Q: What does r2SCAN+rVV10 give for D022 HfAl3 (I4/mmm)?
A: The atomic volume is 16.9 Å^3/atom.

Task: estimate the r2SCAN meta-GGA result for HfSb (P2$_1$3).
Answer: atomic volume 22.1 Å^3/atom

Q: What does r2SCAN meta-GGA give for AgMg$_3$Al$_4$(HPO$_4$)$_4$(PO$_4$)$_4$·8H$_2$O (P1)?
A: The atomic volume is 10.1 Å^3/atom.

Task: estimate the r2SCAN+rVV10 result for Bi$_2$Ga$_4$SnTe (I$\bar{4}$2m).
Answer: atomic volume 30.5 Å^3/atom

In experiments on RbNdTe4 (P4/nbm), the volume is 36.10 Å³/atom (diffraction).
Q: What does HSE06+D3 give for RbNdTe4 (P4/nbm)?
A: The atomic volume is 34.2 Å^3/atom.

Q: What does r2SCAN meta-GGA give for HfN$_6$Zr$_4$ (C2/m)?
A: The atomic volume is 12.8 Å^3/atom.

In experiments on Zr3Cu4Si6 (I4/mmm), the volume is 15.17 Å³/atom (diffraction).
Task: estimate the r2SCAN meta-GGA result for Zr3Cu4Si6 (I4/mmm).
Answer: atomic volume 14.9 Å^3/atom

In the lab, Br3CdCs (Pm-3m) shows a volume of 30.28 Å³/atom (diffraction).
Task: estimate the r2SCAN+rVV10 result for cubic perovskite Br$_3$CdCs (Pm$\bar{3}$m).
Answer: atomic volume 33.2 Å^3/atom

Q: What does PBE0 give for MoO$_{48}$P$_{16}$Sn$_3$Zn$_4$ (P1)?
A: The atomic volume is 15.0 Å^3/atom.

Task: estimate the r2SCANh result for PbHo5Te5 (C2/m).
Answer: atomic volume 31.4 Å^3/atom

Q: What does r2SCAN+rVV10 give for F$_6$H$_6$HfO$_2$ (P$\bar{1}$) (non-spin-polarized)?
A: The atomic volume is 10.2 Å^3/atom.

As measured, MoS2 (P63/mmc) has a volume of 17.73 Å³/atom (diffraction).
Q: What does r2SCAN+rVV10 give for 2H-MoS$_2$ (P6$_3$/mmc)?
A: The atomic volume is 18.1 Å^3/atom.

Task: estimate the r2SCAN meta-GGA result for N$_8$NbZr$_7$ (Fm$\bar{3}$m).
Answer: atomic volume 11.9 Å^3/atom

Experimentally, InO3Y (P63cm) has a volume of 13.86 Å³/atom (diffraction).
Q: What does r2SCAN+rVV10 give for orthorhombic perovskite InO$_3$Y?
A: The atomic volume is 12.8 Å^3/atom.

Q: What does r2SCAN meta-GGA give for CoSc3O7 (Amm2)?
A: The atomic volume is 10.5 Å^3/atom.

Q: What does r2SCAN meta-GGA give for AlOs$_2$Ta (Fm$\bar{3}$m)?
A: The atomic volume is 14.8 Å^3/atom.